We ran DFT-LDA on a (110) slab of Y2PtZn intermetallic [P4/mmm, no. 123] (12.6 Å film) and found that its calculated band gap Eg is 0.00 eV. We ran MACE-MPA-0 (machine-learned potential) on FePtPdNi intermetallic [Pmmm, no. 47] and found that its Voigt–Reuss–Hill shear modulus is 83.27 GPa, its E_VRH is 218.4 GPa and its Poisson's ratio (Voigt–Reuss–Hill average) is 0.312. When a (110)-oriented rutile rhodium(IV) oxide surface (9.5 Å film) is calculated with GGA-PBEsol, the density of states within about 0.2 eV of the Fermi energy is 0.781 states/eV per atom. We ran PW91 on δ-WN [P-6m2] and found that its DOS at EF is 0.512 states/eV per atom and its mean Fermi velocity ⟨vF⟩ is 7.034 10⁵ m/s. We ran r²SCAN on a sheet of Bi2Te2S and found that its valence band maximum below the vacuum level is 5.72 eV. When the (010) surface of MnP-type PdGe [Pnma] (5.3 Å film) is calculated with optB86b-vdW (remark: doubtful), the WF is 4.62 eV. We ran GGA-PBE on TiV3O8 [P2/m] and found that its a is 4.601 Å, its unit-cell parameter b is 2.871 Å, its cell parameter along the c axis is 9.222 Å and its β (conventional cell) is 90.35 °. When monoclinic zinc tungsten oxide is calculated with r²SCAN, the a is 4.674 Å, the unit-cell parameter b is 5.725 Å and the cell parameter along the c axis is 4.913 Å. In the lab, it shows a = 4.689 Å (single crystal, 293 K, single-crystal X-ray diffraction, on the paper's own axes). We ran GGA-PBEsol on a (010) slab of WMo intermetallic [Cmmm, no. 65] (8.9 Å film) and found that its WF is 4.79 eV. When In substituting for Ti (next to 3 S and 3 Se) in TiSnS3Se [P3m1] (1 in 6) is calculated with rev-vdW-DF2 (remark: doubtful: it includes the strain energy of another functional's geometry), the energy of substitution is 3.02 eV. When a (100)-oriented AsNbPTa surface [Imm2, no. 44] (8.4 Å film) is calculated with PET-OMat-S (machine-learned potential), the surface energy γ is 2.34 J/m². We ran DFT-LDA on the (0001) surface of trigonal Te [P3121] (7.9 Å film) and found that its surface energy γ is 0.81 J/m². We ran optB88-vdW on delafossite silver chromium dioxide (remark: not the ground state) and found that its maximum atom-resolved spin moment is 2.801 μB. When the (0001) surface of ilmenite-type ZnTiO3 [R-3] (9.2 Å film) is calculated with DFT-LDA, the EA is 3.50 eV. We ran MS2 on a (0001) film of elemental lead (about 12 Å thick, with Sn for the outermost Pb) and found that its WF is 4.22 eV. When Si-site Bi in beta-trisilicon tetranitride [P6_3/m, no. 176] (1 in 12) is calculated with HSE03, the calculated widest gap in the density of states around EF is 2.128 eV and the calculated energy separation between the highest filled and lowest empty states is 0.000 eV. In experiments on undoped Si3N4 (amorphous), the band gap is 4.8 eV (photoelectron spectroscopy). We ran rVV10 on a sheet of CrP2Se8V [C2, no. 5] (2 layers) and found that its cleaving energy is 0.37 J/m². When a (111)-oriented gold surface [Fm-3m, no. 225] (11.8 Å film) is calculated with GGA-PBE (remark: doubtful: it includes the strain energy of another functional's geometry), the surface energy γ is 0.64 J/m². In the lab, Au (fcc, Fm-3m) shows a mean surface energy of 1.4 J/m² (solid surface tension). When a sheet of PtSSe [P21/m] (1 layer) is calculated with PBE+D3(BJ), the cleaving energy is 0.59 J/m². When AlSc4N5 (aluminum scandium nitride) [I4/m, no. 87] is calculated with vdW-DF-C09 (remark: doubtful: it includes the strain energy of another functional's geometry), the formation enthalpy is -2.23 eV/atom. We ran rev-vdW-DF2 on NbSe2SnTe2 [P2/m, no. 10] and found that its density of states within about 0.2 eV of the Fermi energy is 0.470 states/eV per atom. We ran GGA-PBEsol on a sheet of HfPt2S6 (hafnium platinum sulfide) [P-31m, no. 162] (2 layers) and found that its direction-averaged hole mass mh (harmonic mean) is 0.969 m_e. We ran rev-vdW-DF2 on Se-site Cl in Pt2S2SeTe [P3m1, no. 156] (1 in 4) and found that its energy of substitution is 0.47 eV. We ran PBE+D3 on Ga2AlP3 (gallium aluminum phosphide) [I-4m2, no. 119] and found that its calculated band gap Eg is 1.61 eV.